At the MACE-MPA-0 (machine-learned potential) level, CrGa2 [P6/mmm] (remark: without LO-TO splitting) shows a highest optical phonon frequency at Γ of 224 cm⁻¹.
According to DFT (PBEsol), NbRh2Hg [I4/mmm] (+1% biaxial strain in the (001) plane) (remark: without LO-TO splitting) has a highest optical phonon frequency at Γ of 183 cm⁻¹.
According to DFT (PBEsol), double perovskite Sr2AlTaO6 [Fm-3m] (+2% biaxial strain in the (110) plane) (remark: without LO-TO splitting) has a highest optical phonon frequency at Γ of 827 cm⁻¹.
According to hybrid DFT (HSE06), antiperovskite Co3PdN (remark: without LO-TO splitting) has a highest optical phonon frequency at Γ of 627 cm⁻¹.
At the DFT (PBEsol) level, ScO2 [P-1] (remark: without LO-TO splitting) shows a highest optical phonon frequency at Γ of 1040 cm⁻¹.
According to DFT (r2SCAN), NbCoCu4 [F-43m] (remark: without LO-TO splitting) has a highest optical phonon frequency at Γ of 410 cm⁻¹.
At the hybrid DFT (HSE06) level, WO2 [Fm-3m] (+1% biaxial strain in the (001) plane, other dimensions held) (remark: without LO-TO splitting) shows a highest optical phonon frequency at Γ of 537 cm⁻¹.
According to HISS, RuRh3Al4 [P4/mmm] (remark: without LO-TO splitting) has a highest optical phonon frequency at Γ of 440 cm⁻¹.
According to r²SCAN+D3(BJ), Ca2CdIBr5 [Cm] (remark: without LO-TO splitting) has a highest optical phonon frequency at Γ of 237 cm⁻¹.
At the DFT (PBEsol) level, TiTa2W [P4/mmm] (remark: without LO-TO splitting) shows a highest optical phonon frequency at Γ of 241 cm⁻¹.
At the DFT (r2SCAN) level, AlN [R3m] (remark: without LO-TO splitting) shows a highest optical phonon frequency at Γ of 876 cm⁻¹. In experiments on AlN (F-43m), the highest zone-centre phonon is 646 cm⁻¹ (film, infrared spectroscopic ellipsometry).
At the SevenNet-l3i5 (machine-learned potential) level, GaGe2Sb [I-42d] (remark: without LO-TO splitting) shows a highest optical phonon frequency at Γ of 198 cm⁻¹.
According to MACE-MPA-0 (machine-learned potential), Ca2PdAgP2 [P-6m2] (remark: without LO-TO splitting) has a highest optical phonon frequency at Γ of 258 cm⁻¹.
According to DFT (PBEsol), CaScCu2Pb2 [P-3m1] (remark: without LO-TO splitting) has a highest optical phonon frequency at Γ of 214 cm⁻¹.
According to hybrid DFT (HSE06), BeZn2CdTe4 [Pm] (remark: without LO-TO splitting) has a highest optical phonon frequency at Γ of 437 cm⁻¹.
According to DFT (r2SCAN), HfZr3Pt8 [Immm] (remark: without LO-TO splitting) has a highest optical phonon frequency at Γ of 192 cm⁻¹.